DFT results

DFT (PBE) run on Pt3Al (space group I4/mcm, No. 140), Cd on the Al site, 1 in 8 (remark: doubtful) finished: substitution energy = 2.4 eV
PBE+D3(BJ) run on Ga2TeSe (space group P3m1, No. 156), neutral missing Se atom (site 3 of 4), 48-atom cell finished: mean outward shift of the defect site's first shell of neighbours = -0.246 Å, largest shift of a host atom = 0.495 Å
DFT (PBE) run on tetragonal Pt2Si(101) surface, 9.8 Å film finished: work function = 4.9 eV [experiment: Pt2Si (I4/mmm): work function 5.6 eV]
DFT (PBEsol) run on ScIn2AlN4(010) surface (space group Cm, No. 8), 6.8 Å film finished: surface energy = 1.5 J/m²
PW91 run on WSBr(001) surface (space group F-43m, No. 216), 10.1 Å film (remark: doubtful: it includes the strain energy of another functional's geometry) finished: surface energy = 0.3 J/m²
DFT (PBEsol) run on MgZnGa4O8 (space group F-43m, No. 216) finished: mean electronic relative permittivity = 3.938, long-wavelength refractive index (mean over directions) = 1.984, birefringence (extraordinary less ordinary index) = 0.000 [experiment: Zn0.5Mg0.5Ga2O4 (alloy, spinel, Fd-3m): refractive index 2.013 (single crystal, at 300 nm, ellipsometry)]
DFT (LDA) run on WC-type MoN(11-20) surface, 5.7 Å film finished: work function = 4.5 eV [experiment: MoN (phase not stated): work function 5.33 eV (capacitor top electrode material)]
DFT (PBE) run on HfSiO4 (space group C2, No. 5) finished: calculated band gap = 4.5 eV [experiment: HfSiO4 (amorphous): band gap 6.0 eV]
DFT (r2SCAN) run on LuIn2GaO6 (space group R3, No. 146), neutral In-on-Ga antisite, 40-atom cell, from the pure elements finished: defect formation energy = 0.6 eV
DFT (PBEsol) run on NbWCSi (space group Pmm2, No. 25), N on the C site, 12.5% N finished: density of states within about 0.4 eV of the Fermi level = 0.425 states/eV per atom
DFT (PBE) run on Al3PAs2(010) surface (space group Imm2, No. 44), 6.0 Å film finished: mean distance to the nearest neighbour = 2.415 Å, distance between the film's outermost nuclei = 4.452 Å, shortest distance between two atoms = 2.388 Å
DFT (r2SCAN) run on TiNiGe2 (space group Pmn21) finished: energy of formation = -0.3 eV per atom
DFT (LDA) run on hexagonal GaS finished: calculated band gap = 1.4 eV [experiment: band gap 2.5 eV]
DFT (PBEsol) run on CsNiCl3 (space group P6_3/mmc, No. 194) finished: calculated widest gap near the Fermi level = 2.496 eV, calculated gap between filled and empty levels = 0.963 eV [experiment: optical gap 3.51 eV (powder, diffuse reflectance)]
DFT (PBE) run on AgCuSnSe3(010) surface (space group Cm, No. 8), 6.2 Å film finished: calculated band gap = 0.2 eV
PET-OMAD-S (machine-learned potential) run on NbWSSe3 (space group P3m1, No. 156), neutral S self-interstitial, 24-atom cell, from the pure elements (remark: doubtful: it includes the strain energy of another functional's geometry) finished: defect formation energy = 2.2 eV